Benchmark for La3Si2O7Cl3 (P21)

Volume. Calculations give 16.38 Å³/atom with r²SCAN. Measurements give 16.28 Å³/atom (293 K, diffraction).